Q: What does vdW-DF2 give for Al2PtNi [P4/mmm]?
A: The density of states within about 0.2 eV of the Fermi level is 0.430 states/eV per atom and the mean Fermi velocity is 6.669 10⁵ m/s.

Q: What does r2SCAN+rVV10 give for rhombohedral chromic chloride [R-3]?
A: The lattice constant a is 5.952 Å, the lattice constant c is 17.16 Å, the density is 2.996 g/cm³ and the mean distance to the nearest neighbour is 2.343 Å.
Measurements on CrCl3 (R-3) find a = 6 Å (FeCl3 type). Measurements on CrCl3 (phase not stated) find a density of 2.8 g/cm³.

Task: estimate the r2SCAN+D3(BJ) result for Sn2AuSb3 [Cc] (remark: doubtful: it includes the strain energy of another functional's geometry).
Answer: energy of formation 0.02 eV/atom

Q: What does r2SCAN+D3(BJ) give for Sn3VS8 [P3m1]?
A: The volume is 21.7 Å³/atom.

Task: estimate the MACE-MPA-0 (machine-learned potential) result for NiCoSi [P4/nmm] (on the lattice of RuCoSi).
Answer: bulk modulus 151 GPa

Task: estimate the PBEsol result for K3AlF6 (tripotassium hexafluoroaluminate) [R-3].
Answer: energy relative to the Fm-3m structure -15.18 meV/atom

Task: estimate the PET-OMat-S+D3(BJ) (machine-learned potential) result for Al3Ga3InSb7 [R3m].
Answer: elastic constant C44 23.47 GPa, Poisson's ratio (Hill average) 0.275, Vickers hardness (empirical estimate) 3.974 GPa, longitudinal speed of sound in a polycrystal 4.119 km/s, transverse speed of sound in a polycrystal 2.293 km/s and elastic Debye temperature 245.2 K

Q: What does PBEsol give for GaPt2Fe [I4/mmm] (uniaxial strain ε = +2% along [001])?
A: The lattice constant a is 3.874 Å, the lattice constant c is 7.473 Å, the density is 15.27 g/cm³, the mean distance to the nearest neighbour is 2.691 Å, the shortest distance from Pt to its first shell of neighbours is 2.691 Å and the longest distance from Pt to its first shell of neighbours is 2.739 Å.

Task: estimate the PET-OMat-S (machine-learned potential) result for Ag4Ni [I4/mmm].
Answer: volume 16.3 Å³/atom

Task: estimate the PBEsol result for IrKS2 [R-3m].
Answer: volume 19.4 Å³/atom

Task: estimate the mBJ result for Sc2Se2Te [Immm] (-0.5% equibiaxial strain in (001)).
Answer: mean electron mass 0.75 m_e

Q: What does SevenNet-l3i5 (machine-learned potential) give for ordered In0.5Ga0.5As [P-4m2] (at the lattice parameters of InGaSb2)?
A: The elastic constant C44 is 21.64 GPa, the Poisson's ratio (Hill average) is 0.088, the longitudinal speed of sound in a polycrystal is 3.299 km/s, the transverse speed of sound in a polycrystal is 2.217 km/s and the elastic Debye temperature is 224.5 K.

Task: estimate the N12 result for Zn4S3Se [P-4m2].
Answer: bulk modulus 75 GPa

Task: estimate the PET-MAD-S 1.6+D3(BJ) (machine-learned potential) result for Sn6GeSi5 [P3m1] (+1.5% equibiaxial strain in (11-20)).
Answer: volume 27.9 Å³/atom

Q: What does HSE06 give for TaTiPb2O6 [P4/mmm]?
A: The density of states within about 0.2 eV of the Fermi level is 0.194 states/eV per atom.

Task: estimate the r2SCAN+rVV10 result for 2H-WSe2 [P63/mmc] (+1.12% shear strain between [11-20] and [1-100]).
Answer: mean distance to the nearest neighbour 2.530 Å, shortest distance from Se to its first shell of neighbours 2.530 Å and longest distance from Se to its first shell of neighbours 2.539 Å

Q: What does HSE06 give for ordered Sr2Zn0.5Cd0.5O3 [C2/m] (at a pressure of 2 GPa)?
A: The lattice constant a is 5.312 Å, the lattice constant b is 13.28 Å, the lattice constant c is 5.307 Å, the density is 5.613 g/cm³, the mean distance to the nearest neighbour is 2.191 Å and the shortest distance from Zn to its first shell of neighbours is 1.900 Å.

Q: What does LDA give for InMnVF6 [P312]?
A: The largest spin moment on one atom is 4.392 μB.

Q: What does LDA give for Au2U [P6/mmm] (remark: not the ground state)?
A: The volume is 18.9 Å³/atom.
Experimentally, it has a volume of 20.31 Å³/atom (diffraction).

Task: estimate the PET-MAD-S 1.6 (machine-learned potential) result for K3AsS4 (potassium tetrathioarsenate) [I-43m].
Answer: elastic constant C11 41.17 GPa, elastic constant C12 7.12 GPa and elastic constant C44 -5.18 GPa

Q: What does SevenNet-l3i5 (machine-learned potential) give for Al5Rh2Ti [Cm]?
A: The energy of formation is -0.61 eV/atom.

Q: What does r2SCAN give for NbZrTiN2 [R3m]?
A: The density of states within about 0.2 eV of the Fermi level is 0.392 states/eV per atom.

Q: What does HSE06 give for YZrSbO6 [P-31m]?
A: The density is 5.459 g/cm³, the mean distance to the nearest neighbour is 2.057 Å, the lattice constant a is 5.346 Å and the lattice constant c is 9.779 Å.

Q: What does BEEF-vdW give for Ta4Nb7 [P-1] (-1% biaxial strain in the (001) plane)?
A: The density of states within about 0.4 eV of the Fermi level is 1.420 states/eV per atom.

Q: What does PBEsol give for Cu2YGeP [I4mm] (at the lattice parameters of YRu2GeP) (remark: doubtful)?
A: The density of states within about 0.2 eV of the Fermi level is 0.397 states/eV per atom.

Task: estimate the vdW-DF2 result for YAu3B2 [P6/mmm].
Answer: density of states within about 0.2 eV of the Fermi level 0.579 states/eV per atom

Q: What does HLE16 give for TiNiCl6 [P-31m]?
A: The net moment is 0.25 μB/atom.

Task: estimate the r2SCAN0 result for Li2O (dilithium oxide) [Pnma] (uniaxial strain ε = -1.5% along [001]).
Answer: computed smallest direct gap 9.076 eV

Task: estimate the PET-MAD-S 1.6 (machine-learned potential) result for Al2CuPSe2 [I-4m2].
Answer: energy of formation -0.75 eV/atom

Q: What does HSE06 give for RuLaBa2O6 [R-3]?
A: The volume is 15.5 Å³/atom.
Experiment gives RuLaBa2O6 (P-1) a volume of 15.59 Å³/atom (diffraction).

Task: estimate the HSE06 result for scheelite-type CaMoO4 [I41/a] (at 2 GPa).
Answer: change in volume -2.398 %

Q: What does r2SCAN+D3(BJ) give for Li2TeCl6 [P-31m] (P-31m ordering, 33% unlike pairs)?
A: The volume is 21.1 Å³/atom.